Benchmark for Ce2Pd2Cd (P4/mbm)

Lattice constant a. Calculations give 7.672 Å with PBEsol. In the lab it is 7.779 Å (X-ray diffraction).

Lattice constant c. Calculations give 3.764 Å with PBEsol. Measurements give 3.933 Å (X-ray diffraction).